Calculated properties

According to PBEsol, cubic CaNiCl3 (Pm-3m, cubic) (remark: without LO-TO splitting) has a maximum zone-center phonon frequency (no LO-TO splitting) of 310 cm-1.
According to PBEsol, tetragonal AlBN2 (P-4m2, tetragonal) (+1% (110) biaxial strain) has an orientationally averaged effective hole mass (harmonic average) of 0.689 m_e, a Voigt–Reuss–Hill shear modulus of 175.6 GPa, a modulus of elasticity (Hill average) of 428.9 GPa, a ΔE vs. the undeformed cell of 2.205 meV/atom and a mean in-plane stress (negative in compression) of 4.396 GPa.
According to LDA, NbCu2Ir (P4/mmm) (on the lattice of NbRu2Ir) has a DOS near E_F (about ±0.2 eV) of 0.961 states/eV per atom and a mean Fermi velocity ⟨v_F⟩ of 3.284 10⁵ m/s.
At the PBEsol level, lithium fluoride (LiF) shows a lattice parameter a of 4.006 angstrom, a ρ of 2.679 g/cm^3, a mean nearest-neighbor separation of 2.003 angstrom, a minimum first-shell coordination distance d_min of Li of 2.003 angstrom and a longest Li bond length in the first coordination shell of 2.003 angstrom. As measured, it has a = 4.026 Å and a density of 2.638 g/cm³ (single crystal, 298 K).
According to PBEsol, rock-salt scandium nitride has a mean atomic volume of 11.2 Å³/atom. Experimentally, it has a volume of 10.94 Å³/atom (diffraction).
According to PBEsol, cubic magnesium silicide (Mg2Si) (Fm-3m, cubic) (+2% strain applied along the [111] axis) has a lattice parameter a of 6.352 angstrom, a ρ of 1.988 g/cm^3, a mean nearest-neighbor separation of 2.738 angstrom, a minimum first-shell coordination distance d_min of Mg of 2.738 angstrom, a longest Mg bond length in the first coordination shell of 2.787 angstrom and an avg. transverse strain ε_T of -0.343 %. Experimentally, unstrained Mg2Si (Fm-3m) has a = 6.351 Å. Experimentally, unstrained Mg2Si (antifluorite, Fm-3m) has a density of 1.99 g/cm³.
At the PET-OMAD-S (machine-learned potential) level, cubic ordered CaTe0.25Se0.75 (Pm-3m, cubic) shows a mean atomic volume of 26.8 Å³/atom.
At the LDA level, hexagonal VMo3N4 (P-6m2, hexagonal) (remark: doubtful: it includes the strain energy of another functional's geometry) shows a formation enthalpy of -0.96 eV/atom.
According to PBEsol, C54 TiSi2 (Fddd) (+1.5% uniaxial strain along [010]) has a lattice parameter a of 4.753 angstrom, a lattice parameter b of 8.300 angstrom, a c lattice constant of 8.498 angstrom, a ρ of 4.123 g/cm^3, a mean nearest-neighbor separation of 2.524 angstrom and a minimum first-shell coordination distance d_min of Si of 2.517 angstrom. When TiSi2 (Fddd) is measured, a = 4.8, b = 8.268, c = 8.552 Å (diffraction, on the paper's own axes). When unstrained TiSi2 (orthorhombic, Fddd) is measured, the density is 4 g/cm³.
According to PET-OMAD-S (machine-learned potential), 2H-copper indium oxide (P6_3/mmc, hexagonal) has a mean atomic volume of 13.7 Å³/atom. Measurements on CuInO2 (R-3m) find a volume of 13.60 Å³/atom (diffraction).
According to PET-OMAD-S (machine-learned potential), kotulskite (palladium monotelluride) (P6_3/mmc, hexagonal) (at 2 GPa) has a mean atomic volume of 20.8 Å³/atom. As measured, PdTe (P63/mmc) at ambient pressure has a volume of 21.17 Å³/atom (diffraction).
At the r2SCAN level, tetragonal Ti2VC3 (I4/mmm, tetragonal) shows a (ρλ)_c of 11.08 10⁻¹⁶ Ω m².
According to PW91, zinc-blende silicon carbide (at 10 GPa) has an orientationally averaged effective hole mass (harmonic average) of 0.518 m_e. Measurements on SiC (3C, F-43m) at ambient pressure find a hole mass of 0.45 m_e.
According to vdW-DF, 4H-Ag (P63/mmc) has a mean atomic volume of 18.8 Å³/atom. As measured, Ag (P63/mmc) has a volume of 18.04 Å³/atom (diffraction).
According to PBEsol, orthorhombic mercury sulfide (HgS) (Cmc2_1, orthorhombic) has a B_0 of 60 GPa. Experiment gives HgS (cinnabar) a bulk modulus of 19.4 GPa (isothermal, powder XRD).
At the vdW-DF level, Li4I3Br (Pm-3m) (remark: doubtful: it includes the strain energy of another functional's geometry) shows a LiBr–LiI mixing energy (Fm-3m endmembers as reference) of 16.02 meV/atom.
According to HSE06, aluminum antimonide (AlSb) (-1.5% strain applied along the [001] axis) has a computed direct gap E_g,dir of 2.332 eV. Measurements on unstrained AlSb (zincblende, F-43m) find a smallest direct gap of 2.3 eV (0 K, at zone centre).
At the PBEsol level, tetragonal cadmium germanium phosphide (CdGeP2) (I-42d, tetragonal) (with the lattice vectors of ZnGeP2) shows a computed band gap of 1.22 eV. Experiment gives unstrained CdGeP2 (chalcopyrite, I-42d) a band gap of 1.72 eV.
At the PET-OMAD-S (machine-learned potential) level, hexagonal LiBaAs (P-6m2, hexagonal) (at 0.5 GPa) shows a mean phonon thermal conductivity κ_ph at a temperature of 300 K of 2.808 W m⁻¹ K⁻¹, a lattice contribution to the thermal conductivity normal to the c axis at 300 K of 2.704 W m⁻¹ K⁻¹, a c-axis κ_lat at 300 K of 3.016 W m⁻¹ K⁻¹ and a mean κ_lat of the monoisotopic crystal at T = 300 K of 2.823 W m⁻¹ K⁻¹.
According to PBE0, zinc-blende boron phosphide (F-43m, cubic) has a computed direct gap E_g,dir of 5.105 eV. When BP (F-43m) is measured, the smallest direct gap is 4.25 eV (film, photo- and electroreflectance).
At the GW (G0W0 from PBEsol) level, rock-salt BaS (Fm-3m) (+2.4% biaxial strain in the (001) plane) shows a computed direct gap E_g,dir of 3.572 eV. As measured, unstrained BaS (NaCl structure, Fm-3m) has a smallest direct gap of 3.94 eV (2 K, at X).
At the LDA level, brucite MgH2O2 (P-3m1, trigonal) (+2% (0001) biaxial strain) shows a ΔE vs. the undeformed cell of 3.826 meV/atom and a mean in-plane stress (negative in compression) of 4.283 GPa.
According to SevenNet-0+D3(BJ) (machine-learned potential), cubic cesium auride (CsAu) (Pm-3m, cubic) (+1.6% (110) biaxial strain) has a mean atomic volume of 39.3 Å³/atom. Measurements on unstrained CsAu (Pm-3m) find a volume of 38.71 Å³/atom (diffraction).
At the GW (G0W0 from PBEsol) level, cubic ordered Al0.25In0.75P (P-43m, cubic) shows a computed band gap of 1.82 eV. Measurements on Al0.25In0.75P (alloy, P63mc) find a band gap of 2.05 eV (nanostructure, 300 K, cathodoluminescence).